| formula | symmetry | system | observed | functional | remark | result |
|---|---|---|---|---|---|---|
| BaCaMn2O6 | P-6m2 | at the lattice parameters of BaSrMn2O6 | - | GGA-PBE | - | magnetic moment 0.60 μB per atom |
| SnPb3SSe2Te | Fmm2 | - | - | GGA-PBEsol | - | volume 28.5 Å³ per atom |
| MnFe2Ni9 | P4/mmm | +0.5% (001) biaxial strain | - | GGA-PBE | - | density of states within about 0.4 eV of the Fermi level 0.811 states/eV per atom; spin polarisation near the Fermi level -34.91 %; largest spin moment on one atom 3.186 μB |
| Ta2Mo2S5Se3 | Pm | +0.5% (001) biaxial strain | - | PBE+D3(BJ) | - | longest distance from Mo to its first shell of neighbours 2.555 Å |
| 1T-platinum diselenide | - | +0.5% (0001) biaxial strain | unstrained PtSe2 (CdI2 type, P-3m1): a = 3.73, c = 5.07 Å (X-ray diffraction); unstrained PtSe2 (P-3m1): density = 9.53 g/cm³ | PBE+D3(BJ) | - | lattice constant a 3.792 Å; lattice constant c 4.771 Å; density 9.864 g/cm³; mean distance to the nearest neighbour 2.531 Å; shortest distance from Se to its first shell of neighbours 2.531 Å; longest distance from Se to its first shell of neighbours 2.531 Å |
| WTiO4 | Cmmm | +2% (010) biaxial strain | - | r²SCAN | - | longest distance from O to its first shell of neighbours 2.021 Å; strain normal to the (010) plane -0.896 % |
| MgSb2TiS6 | R3 | - | - | PET-OMat-S (machine-learned potential) | - | formation energy -0.75 eV per atom |
| EuSrAsI | R3m | +6.75% shear strain between [1-100] and [0001] | - | WC | - | largest spin moment on one atom 6.789 μB |
| Si2GeO6 | C222 | +2% equibiaxial strain in (001), other strain components zero | - | r²SCAN | - | electron effective mass 0.53 electron masses |
| TaNb2VO10 | Pm | at 3 GPa | - | r²SCAN | - | lattice constant a 3.770 Å; lattice constant b 3.688 Å; lattice constant c 12.71 Å; density 5.449 g/cm³; mean distance to the nearest neighbour 1.859 Å; shortest distance from Ta to its first shell of neighbours 1.895 Å |
| rock salt silicon carbide | - | - | SiC (α, P63mc): density = 3.15 g/cm³ (single crystal, whisker) | GGA-PBEsol | - | density 4.051 g/cm³; mean distance to the nearest neighbour 2.018 Å; lattice constant a 4.036 Å; shortest distance from Si to another atom 2.018 Å |
| CuSb2GaSe5 | P3m1 | - | - | PBE+D3(BJ) | - | formation energy -0.26 eV per atom |
| Sn2BiTaO6 | Amm2 | - | - | MACE-MPA-0 (machine-learned potential) | - | volume 17.6 Å³ per atom |
| zirconium silicate (ZrSiO4) | P4/nbm | - | - | MS2 | - | theoretical smallest direct gap 3.910 eV |
| Tl3AsO3 | R3m | - | - | HSE | - | theoretical band gap 1.94 eV |
| Cs4CdNi3F12 | R-3m | - | - | GGA-PBEsol | - | magnetic moment 0.30 μB per atom |
| V2CrTa3C6 | C2/m | +2.4% (100) biaxial strain | - | GGA-PBE | - | density of states within about 0.4 eV of the Fermi level 0.460 states/eV per atom; spin polarisation near the Fermi level 9.78 %; largest spin moment on one atom 1.756 μB |
| Ta | Im-3m | - | C44 = 82 GPa (bcc, 300 K, adiabatic) | GGA-PBEsol | - | elastic constant C44 77.16 GPa |
| Zr4AlN3 | P63/mmc | - | - | PET-OMat-S (machine-learned potential) | - | bulk modulus 171 GPa |
| HfTi2W3N6 | P3m1 | - | - | GGA-PBE | - | theoretical band gap 0.00 eV |
| MoReS3Se | P3m1 | -2% (0001) biaxial strain | - | PBE+D3(BJ) | - | volume 17.1 Å³ per atom |
| praseodymium(III) oxide (Pr2O3) | P-3m1 | +3% uniaxial deformation along [1-100] | unstrained Pr2O3 (P-3m1): a = 3.85, c = 6 Å (powder X-ray diffraction); unstrained Pr2O3 (hexagonal, P-3m1): density = 7.07 g/cm³ | GGA-PBEsol | - | lattice constant a 3.852 Å; lattice constant c 5.813 Å; density 7.501 g/cm³; mean distance to the nearest neighbour 2.342 Å; shortest distance from Pr to its first shell of neighbours 2.287 Å; longest distance from Pr to its first shell of neighbours 2.718 Å |
| RbAu3NI | P3m1 | - | - | PET-OMat-S (machine-learned potential) | - | formation energy 0.07 eV per atom |
| FeCo9 | Amm2 | -3% uniaxial deformation along [010] | - | PET-OMat-S (machine-learned potential) | - | volume 10.6 Å³ per atom |
| SiGe2N4 | P21/m | - | - | PBE+D3 | - | hole mass (harmonic mean over directions) 1.323 m_e |
| β-tungsten monoboride | - | 5 GPa | WB (β, orthorhombic Bf CrB-type, Cmcm) at ambient pressure: band gap = 0 eV (metallic, no gap) | MS2 | - | theoretical band gap 0.00 eV |
| rhombohedral BaTiO3 | R3m | - | BaTiO3 (P4mm): shear modulus = 38 GPa (ceramic, 298 K, about 99% dense, ultrasonic), Young's modulus = 110 GPa (ceramic, poled), Poisson's ratio = 0.3 (ceramic, poled, 5.55 g/cm3) | rigid-ion Morse (force field) | doubtful | shear modulus (Hill average) 87.75 GPa; Young's modulus (Hill average) 223.2 GPa; elastic constant C11 227.4 GPa; elastic constant C12 130.5 GPa; elastic constant C44 130.5 GPa; Poisson's ratio (Hill average) 0.272 |
| cerium hexaboride (CeB6) | Pm-3m | - | C11 = 473 GPa (CsCl-type), C12 = 16 GPa (CsCl-type), C44 = 81 GPa (CsCl-type), ordered moment = 0.7 μB (CaB6 type, for Ce, 1.3 K) | GGA-PBE | - | shear modulus (Hill average) 118.5 GPa; Young's modulus (Hill average) 288.8 GPa; elastic constant C11 482.6 GPa; elastic constant C12 15.13 GPa; elastic constant C44 72.44 GPa; largest spin moment on one atom 0.687 μB |
| IrMn | Cmmm | - | - | WC | not the ground state | magnetic moment 1.80 μB per atom |
| SnPtSe4 | C2/m | -2.4% (100) biaxial strain | - | LDA | - | density of states within about 0.2 eV of the Fermi level 0.079 states/eV per atom |
| V6SnGe | P-6m2 | - | - | optB86b-vdW | - | density of states within about 0.2 eV of the Fermi level 1.244 states/eV per atom |
| NaCl-type scandium bismuthide | - | - | - | PET-OMAD-S (machine-learned potential) | - | longitudinal speed of sound in a polycrystal 3.618 km/s; transverse speed of sound in a polycrystal 2.085 km/s; elastic Debye temperature 232.2 K |